With PET-OMat-S (machine-learned potential), we obtain for TaRuO4 (Cmmm) an average volume per atom of 11.5 Å³/atom.
With PBE, we obtain for rock salt HfC (Fm-3m) ((001) in-plane biaxial strain of +2%) a density of states N(E) averaged over approximately E_F ± 0.2 eV of 0.141 states/eV per atom, a strain energy of 16.64 meV/atom and an average in-plane stress (σ_xx + σ_yy)/2 (tensile > 0) of 10.17 GPa.
Calculations on GeBi2Te4 (R-3m) with LDA yield a conduction-band effective mass of 0.12 mₑ.
Calculations on a nanosheet of BiTeI (-0.75% in-plane biaxial strain) with PBEsol+D3 (remark: doubtful) yield a conduction band minimum below the vacuum level of 3.91 eV.
Calculations on Ga5AlN6 (R3) with PBEsol yield a cell length a of 5.490 angstrom, a cell length c of 15.47 angstrom, a ρ_calc of 5.669 g cm⁻³ and a mean nearest-neighbour (NN) spacing of 1.923 angstrom.
Calculations on HfNiSi2 (Pmma) with PBEsol (remark: doubtful: it includes the strain energy of another functional's geometry) yield a formation energy per atom of -0.55 eV atom⁻¹.
With rSCAN, we obtain for Fe (Im-3m) (spins alternating (110) planes) (remark: doubtful: it includes the strain energy of another functional's geometry) an energy difference E − E(FM start) of 631.1 meV per Fe atom.
With PBE, we obtain for rutile-type ZrO2 (P42/mnm) a computed bandgap energy of 3.57 eV. Measurements on ZrO2 (phase not stated) find a band gap of 5.8 eV.
With r2SCAN, we obtain for half-Heusler MgAuSn (+2.4% [110] uniaxial strain) a density of states N(E) averaged over approximately E_F ± 0.2 eV of 0.334 states/eV per atom and a mean Fermi speed of 10.19 10⁵ m/s.
Calculations on InAl5N6 (Cm) (-1.5% [100] uniaxial strain) with PBEsol yield a largest N–ligand distance in the first coordination shell of 2.139 angstrom and an average transverse strain of 0.408 %.
With r2SCAN, we obtain for Mn2RuPtAs2 (Pmn2_1) (in the unit cell of Mn2RuPtP2) a net spin moment of 1.07 μB per atom.
With PBE, we obtain for Lu3InN4 (C2/c) (remark: doubtful: it includes the strain energy of another functional's geometry) a formation energy per atom of -1.30 eV atom⁻¹.
With PBE, we obtain for TaMo (Pm-3m) a density of states N(E) averaged over approximately E_F ± 0.2 eV of 0.636 states/eV per atom, a mean Fermi speed of 7.476 10⁵ m/s, a modulus of rigidity (Hill average) of 82.43 GPa, a Hill Young's modulus E_H of 221.8 GPa, a single-crystal elastic constant C11 of 386.6 GPa and a single-crystal elastic constant C12 of 165.8 GPa.
Calculations on zinc-blende CuCl (F-43m) with PBE+U yield a conduction-band effective mass of 0.30 mₑ. Measurements on it find an electron mass of 0.415 m_e (γ).
With MACE-MPA-0 (machine-learned potential), we obtain for tetragonal ZrOS (+3% [110] uniaxial strain) a strain energy of 6.898 meV/atom and a tension-positive uniaxial stress of 5.095 GPa.
With rev-vdW-DF2, we obtain for WReSeTe3 (P3m1) a ρ_calc of 9.449 g cm⁻³, a mean nearest-neighbour (NN) spacing of 2.662 angstrom, a cell length a of 3.535 angstrom, a cell length c of 13.51 angstrom and a mean Re-site bond distance (CN = 6) of 2.615 angstrom.
With MACE-MPA-0 (machine-learned potential), we obtain for TaNbRu5Co (Immm) a modulus of rigidity (Hill average) of 102.5 GPa, a Hill Young's modulus E_H of 271.6 GPa, a ν_VRH of 0.326, a polycrystalline longitudinal sound velocity of 5.754 km s⁻¹, a transverse elastic wave velocity in the polycrystal of 2.926 km s⁻¹ and a Debye temperature Θ_D from the average sound velocity of 400.0 K.
Calculations on InGa2Al3N6 (P3m1) (-1% [0001] uniaxial strain) with PBEsol yield a cell length a of 3.206 angstrom, a cell length c of 15.48 angstrom, a ρ_calc of 5.050 g cm⁻³, a mean nearest-neighbour (NN) spacing of 1.919 angstrom, a minimum first-shell distance around Al of 1.883 angstrom and a largest Al–ligand distance in the first coordination shell of 1.933 angstrom.
With PBEsol, we obtain for La2Mn2O3Se2 (I4/mmm) (-2% uniaxial strain along [100]) a maximum atom-resolved spin moment of 3.583 Bohr magnetons, a strain energy of 2.969 meV/atom and a tension-positive uniaxial stress of -2.799 GPa. As measured, unstrained La2Mn2O3Se2 (tetragonal layered, I4/mmm) has an ordered moment of 4.5 μB (for Mn, neutron powder diffraction).
Calculations on SnSi3C4 (P3m1) ((0001) in-plane biaxial strain of +2%) with PET-OMat-S (machine-learned potential) yield an average volume per atom of 12.3 Å³/atom.
With PBE, we obtain for HfZrTaO6 (P3m1) (+1.12% [11-20]/[0001] shear strain) a mean nearest-neighbour (NN) spacing of 2.174 angstrom, a minimum first-shell distance around Hf of 2.184 angstrom and a largest Hf–ligand distance in the first coordination shell of 2.211 angstrom.
Calculations on ZrMo2O8 (P-3m1) with PBE+D3(BJ) yield a cell length a of 5.924 angstrom, a cell length c of 5.830 angstrom, a ρ_calc of 3.853 g cm⁻³, a mean nearest-neighbour (NN) spacing of 1.792 angstrom, a minimum first-shell distance around Zr of 2.083 angstrom and a largest Zr–ligand distance in the first coordination shell of 2.083 angstrom. Measurements on ZrMo2O8 (phase not stated) find a density of 3.9 g/cm³.
With SCAN, we obtain for LaY (P-6m2) ((0001) in-plane biaxial strain of +2.4%) a density of states N(E) averaged over approximately E_F ± 0.2 eV of 1.880 states/eV per atom, a mean Fermi speed of 2.792 10⁵ m/s and an average in-plane stress (σ_xx + σ_yy)/2 (tensile > 0) of 1.304 GPa.
With r2SCAN, we obtain for MgZn4O5 (I-4m2) (at 2.5 GPa) a ΔV/V of -1.643 %.